BeLi2SiSe4 (Pc, No. 7)
functional: r²SCAN, without spin-orbit coupling, over all directions
electron effective mass m*: 0.92 m_e

Ta24AlLi6Se49 (Cm, No. 8)
functional: r²SCAN+rVV10
atomic volume: 25.5 Å³ per atom

Y11Bi4InS24 (P-1)
functional: HSE06
calculated E_gap: 2.61 eV

V2PaSi2C (I4/mmm, No. 139), (1 0 3) surface
functional: r2SCAN
vacuum work function: 4.04 eV

Cu2SiTe2Se (Cmc2_1, No. 36), (0 1 0) surface
functional: r2SCAN
surface energy σ: 0.28 J m-2

NbGaCs2Se5 (C2, No. 5)
functional: r²SCAN+rVV10
mass per unit volume: 4.80 g/cm³
decomposition energy ΔEd (compound minus competing phases): 20 meV/atom
cohesive energy per atom: 3.92 eV atom⁻¹

KNi2TiO7As (R-3, No. 148)
functional: r²SCAN+U
bulk modulus B0: 97 GPa

Bi3AsSe3 (P2_1/m, No. 11)
functional: r²SCAN+rVV10
ΔHf: -0.27 eV atom⁻¹

copper(I) oxide (Pbcm, No. 57), (1 1 1) surface
functional: r²SCAN+U+rVV10
surface energy σ: 0.79 J m-2

gold (Pmmm, No. 47)
functional: r²SCAN+rVV10
atomic volume: 18.4 Å³ per atom
lab value: Au (Fm-3m): volume = 16.96 Å³/atom (diffraction)

PtNiSi2 (P2_1/m, No. 11), (0 1 1) surface, slab: large
functional: r2SCAN
DFT-r2SCAN H2O adsorption energy: -0.66 eV
DFT-r2SCAN NH3 adsorption energy: -1.25 eV
ΔEad(H2O) − ΔEad(NH3) from DFT with r²SCAN: 0.59 eV

AgBi2Te4 (R-3m)
functional: RPBE
remark: on (0001)
zero-charge potential calculated with the RPBE functional: 0.30 V
areal double-layer capacitance Cdl from DFT-RPBE: 14.0 μF/cm²

AlMgBaLiSiN4 (P4_2, No. 77)
functional: r²SCAN+rVV10
ΔHf: -1.17 eV atom⁻¹

YLa3Se6 (Ia-3, No. 206), calcium on the lanthanum site
functional: the study of a defect (r²SCAN, against HSE06's band edges, with one trapped carrier's self-interaction removed)
defect formation energy at mid-gap under the most favorable growth conditions: 0.37 eV

Zn2Fe3(SeO4)6 (P-1)
functional: r²SCAN+U
ΔHf: -1.04 eV atom⁻¹

IrNiMg (Cmcm, No. 63), neutral magnesium vacancy
functional: r2SCAN
vacancy-induced change in total magnetic moment: 0.01 μ_B

Ta4Co3Au2 (I4/mcm), (001) surface
functional: r2SCAN
DFT-r2SCAN adsorption energy of atomic fluorine: -0.98 eV

Ca3Pb3Bi6Te16 (C2/m)
functional: r²SCAN+rVV10
bulk modulus B0: 34 GPa

Y6Pt7Zn (R-3), (11-20) surface
functional: r2SCAN
vacuum work function: 3.51 eV

ZnCu4Ni (C2, No. 5)
functional: r2SCAN
shear modulus of elasticity: 60 GPa
Young's modulus of elasticity: 160 GPa

Co4Zr3Ge4 (Immm, No. 71)
functional: r2SCAN
maximum atomic magnetic moment μ_max: 1.19 μ_B
μ_0M_s: 0.00 T
Fermi-level spin polarization magnitude: 0.00 %
energy change from FM to the most stable non-FM ordering: -25 meV per magnetic atom

ZnSrSe2 (Pnma, No. 62)
functional: r2SCAN
atomic volume: 26.0 Å³ per atom

AuAs2 (Pbcn, No. 60)
functional: r2SCAN
mass per unit volume: 8.44 g/cm³
decomposition energy ΔEd (compound minus competing phases): 12 meV/atom
cohesive energy per atom: 3.08 eV atom⁻¹

Ta2Ir2GeSi (P-4m2)
functional: the study of doping limits (r²SCAN, against HSE06's band edges)
p-type doping limit relative to the valence band maximum: -0.15 eV
depth of the n-type pinning level below the bottom of the conduction band: -0.50 eV